Experiment gives unstrained HfSiO4 (I41/amd) a highest zone-centre phonon of 1022 cm⁻¹ (powder, Raman spectroscopy). With r²SCAN, we obtain for HfSiO4 (F-43m, cubic) (+2.4% [110] uniaxial strain) (remark: without LO-TO splitting) a highest Γ-point phonon frequency of 1078 cm⁻¹.

With PBEsol+SOC, we obtain for CoNi3Ge2 (P4mm, tetragonal) a calculated VBM–CBM gap of 0.00 eV.

Calculations on YHfNi2 (P4/mmm, tetragonal) with MACE-MPA-0 (machine-learned potential) yield a C44 of 18.83 GPa, a ν (Hill average) of 0.352, a polycrystalline longitudinal sound velocity of 3.942 km/s, a transverse wave speed cT in a polycrystalline solid of 1.886 km/s and a Debye temperature from elastic constants of 240.9 K.

With HSE03, we obtain for Na2Se5 (C2/m) a calculated VBM–CBM gap of 0.94 eV.

Calculations on HgZrF6 (P-31c, trigonal) with SG4 (remark: doubtful: it relaxed to a cell whose proportions differ from the given one's by over 8%) yield an atomic volume of 18.1 Å³ per atom.

Calculations on Ti5Ta (P-62m, hexagonal) with mTASK yield a calculated VBM–CBM gap of 0.00 eV.

Calculations on MgGa2SiN4 (I-42m, tetragonal) with GGA-PBEsol yield a Debye temperature from elastic constants of 699.8 K.

Calculations on In2Al2NAs3 (P3m1, trigonal) with GGA-PBEsol yield a reflectance (589 nm) of 33.03 %, an optical constant n at 589 nm of 3.634, a k (589 nm) of 0.479, an optical constant n at 193 nm of 1.349 and a k (193 nm) of 2.417.

Calculations on Mg2Cd2ZnTe5 (Imm2) with r2SCAN0 yield a calculated smallest valence-to-conduction band gap at the same k-point of 3.137 eV and a median of the energy distribution of optical transitions of 6.399 eV.

With HSE06, we obtain for C2N2Te3 (Pnma, orthorhombic) (at 0.5 GPa) a calculated smallest valence-to-conduction band gap at the same k-point of 2.264 eV.

With HISS, we obtain for C4H10Cl2N10Zn (C2/c, monoclinic) a calculated smallest valence-to-conduction band gap at the same k-point of 6.359 eV.

With r2SCAN+rVV10, we obtain for ZrWS3Se (Pm, monoclinic) (+3% [001] uniaxial strain) an a-axis lattice constant of 5.947 Å, a lattice constant b of 3.424 Å, a cell parameter along the c axis of 6.182 Å, a mass density of 5.940 g/cm³, a nearest-neighbor distance averaged over all atoms of 2.482 Å and a shortest W nearest-neighbour distance of 2.439 Å.

Calculations on Fe3CoPtNi (P4mm, tetragonal) with EAM (force field) (remark: doubtful: it relaxed to a cell whose proportions differ from the given one's by over 8%) yield a C44 of 120.5 GPa and a ν (Hill average) of 0.342.

Calculations on Fe2CoGe (F-43m, cubic) ((110) plane strained biaxially by +1%) with PBEsol+DMFT yield a calculated VBM–CBM gap of 0.00 eV.

With MACE-MPA-0 (machine-learned potential), we obtain for TaMoCo5Rh (P4/mmm, tetragonal) a C44 of 155.1 GPa, a ν (Hill average) of 0.281, a polycrystalline longitudinal sound velocity of 6.039 km/s, a transverse wave speed cT in a polycrystalline solid of 3.330 km/s and a Debye temperature from elastic constants of 476.8 K.

Calculations on C10H11NTe (P-1, triclinic) (at 2 GPa) with HSE06+D3(BJ) yield a calculated smallest valence-to-conduction band gap at the same k-point of 3.617 eV and a hole effective mass (harmonic mean over directions) of 1.778 mₑ.

Calculations on FeNi2Al4 (I4/mmm) with GGA-PBEsol yield a calculated VBM–CBM gap of 0.00 eV.

With r2SCAN+D3(BJ), we obtain for GeGaPSe (P3m1) a calculated smallest valence-to-conduction band gap at the same k-point of 1.037 eV.

Calculations on CoAu5 (Cmmm, orthorhombic) (keeping the CoPt5 lattice) with LAK yield a density of states N(E) averaged over approximately EF ± 0.2 eV of 0.301 states/eV per atom, a spin polarization around the Fermi energy of -19.74 % and a highest spin magnetic moment among all atomic sites of 1.941 Bohr magnetons.

Calculations on MnFeZrGe2 (I-4m2, tetragonal) ((110) plane strained biaxially by +3%, remaining dimensions unchanged) with PBEsol+DMFT yield a maximum long-time d-shell magnetic moment in the paramagnetic phase of 2.795 Bohr magnetons and a max. instantaneous d moment of 3.116 Bohr magnetons.

With PET-OMAD-S (machine-learned potential), we obtain for La4AgAuGe4 (Cm, monoclinic) a frequency of the lowest Γ-point optical mode (negative values denote imaginary frequencies) of 23.75 cm⁻¹.

With r²SCAN, we obtain for Ti6IrCu (I4/mmm, tetragonal) a formation enthalpy of -0.32 eV atom⁻¹.

Calculations on Mg3ZnSe3Te (Pm, monoclinic) with r²SCAN yield an atomic volume of 27.0 Å³ per atom.

With GGA-PBEsol, we obtain for Co2PtNi (Pmmm) a mass density of 13.16 g/cm³, a nearest-neighbor distance averaged over all atoms of 2.430 Å, an a-axis lattice constant of 2.580 Å, a lattice constant b of 3.582 Å, a cell parameter along the c axis of 5.077 Å and a mean Ni-site bond distance (CN = 12) of 2.519 Å.

With SevenNet-0+D3(BJ) (machine-learned potential), we obtain for Ba2Bi2O5 (P2_1/c, monoclinic) (-0.75% [010] uniaxial strain) an atomic volume of 18.8 Å³ per atom.

Calculations on VNi5As (P4/mmm, tetragonal) with PET-OMat-S (machine-learned potential) yield a C44 of 84.42 GPa, a ν (Hill average) of 0.323, a polycrystalline longitudinal sound velocity of 5.648 km/s, a transverse wave speed cT in a polycrystalline solid of 2.891 km/s and a Debye temperature from elastic constants of 418.4 K.

Calculations on CaP2S4 (I4/m, tetragonal) with r²SCAN yield a formation enthalpy of -0.31 eV atom⁻¹.

With PET-OMAD-S (machine-learned potential), we obtain for Pb4N2HCl (R-3m, rhombohedral) a frequency of the lowest Γ-point optical mode (negative values denote imaginary frequencies) of 19.59 cm⁻¹.

Calculations on Cs6TeSO8F2 (F-43m) (+3% biaxial strain in the (111) plane) with HSE06 yield a calculated smallest valence-to-conduction band gap at the same k-point of 4.072 eV, a ΔE vs. the undeformed cell of 4.605 meV per atom and an average of the two in-plane principal stresses (tension taken as positive) of 1.043 GPa.

Calculations on CdIn2SiO6 (R3, rhombohedral) with r²SCAN yield a calculated smallest valence-to-conduction band gap at the same k-point of 1.938 eV.

Calculations on Y2STeH2 (P-3m1, trigonal) with r²SCAN yield a formation enthalpy of -1.54 eV atom⁻¹.

With GGA-PBEsol, we obtain for Zr2PdMn3Al2 (P3m1, trigonal) ((10-10) plane strained biaxially by -0.8%) a cell parameter along the c axis of 8.095 Å, a mass density of 6.643 g/cm³, a nearest-neighbor distance averaged over all atoms of 2.547 Å, a shortest Pd nearest-neighbour distance of 2.553 Å, a maximum first-shell bond length around palladium of 2.875 Å and a strain perpendicular to the (10-10) plane of 0.764 %.